First-principles data

Within GGA-PBE, orthorhombic PdTiSi4 (#38) is found to have a density of states within about 0.2 eV of the Fermi level of 0.601 states/eV per atom.

cubic Ag2LiGe (#225) was studied in MACE-MPA-0 (machine-learned potential), where its volume equals 16.5 Å³ per atom. In the lab, Ag2LiGe (Fm-3m) shows a volume of 15.82 Å³/atom (diffraction).

hexagonal Nb2TaV3C6 (#174) (+3.6% shear strain between [11-20] and [1-100]) was studied in MACE-MPA-0 (machine-learned potential), where its energy relative to the unstrained cell equals 2.072 meV/atom and its shear stress equals 1.574 GPa.

Within GFN1-xTB (tight binding), rutile-type ruthenia (-1.2% biaxial strain in the (001) plane) is found to have a volume of 10.4 Å³ per atom. In experiments on unstrained RuO2 (P42/mnm), the volume is 10.45 Å³/atom (diffraction).

trigonal Zn2MgO3 (#156) (at 16 GPa) was studied in r2SCAN meta-GGA (remark: doubtful), where its hole mass (harmonic mean over directions) equals 0.780 m_e.

trigonal FeMnTe2 (#164) was studied in GGA-PBE, where its lattice constant a equals 4.146 Å, its lattice constant c equals 5.329 Å, its density equals 7.663 g/cm³ and its mean distance to the nearest neighbour equals 2.670 Å.

NaW3O9 (P6/mmm) was studied in GGA-PBEsol, where its energy of formation equals -2.33 eV per atom.

Within r2SCAN meta-GGA, hexagonal tin monocarbide (SnC) (#186) is found to have a volume of 16.1 Å³ per atom.

thortveitite-type manganese(II) pyrovanadate (+2% biaxial strain in the (100) plane) was studied in PBE+U, where its largest spin moment on one atom equals 4.643 μB, its energy relative to the unstrained cell equals 3.267 meV/atom and its mean in-plane stress, positive in tension equals 1.992 GPa. As measured, unstrained Mn2V2O7 (alpha, triclinic, P-1) has an ordered moment of 5.19 μB (single crystal, for Mn, 4 K, single-crystal neutron diffraction refinement).

Within rVV10, trigonal MoVI6 (#162) is found to have a net moment of 0.52 μB per atom.

TiAsCl (P3m1) was studied in PET-OMAD-S+D3(BJ) (machine-learned potential), where its shear modulus (Hill average) equals 20.96 GPa, its Young's modulus (Hill average) equals 51.38 GPa, its elastic constant C11 equals 51.86 GPa, its elastic constant C12 equals 8.09 GPa, its elastic constant C13 equals 25.49 GPa and its elastic constant C33 equals 73.70 GPa.

Within PET-MAD-S 1.6 (machine-learned potential), trigonal NbGaRb4F12 (#164) is found to have a lowest optical phonon at the zone centre (negative if imaginary) of 46.31 cm⁻¹.

Within PBE+D3(BJ), tetragonal tungsten diarsenide (WAs2) (#139) (remark: doubtful: it relaxed to a cell whose proportions differ from the given one's by over 8%) is found to have an elastic constant C44 of -15.27 GPa.

cubic perovskite CaNbO3 (Pm-3m) was studied in DFT-LDA, where its volume equals 12.4 Å³ per atom.

orthorhombic ZrSi3O8 (#42) (-3% uniaxial strain along [001]) was studied in HSE06@PBE, where its theoretical band gap equals 6.58 eV.

InScN2 (P3m1) (-1% uniaxial strain along [1-100]) was studied in GGA-PBEsol, where its energy relative to the unstrained cell equals 0.653 meV/atom and its uniaxial stress, positive in tension equals -1.338 GPa.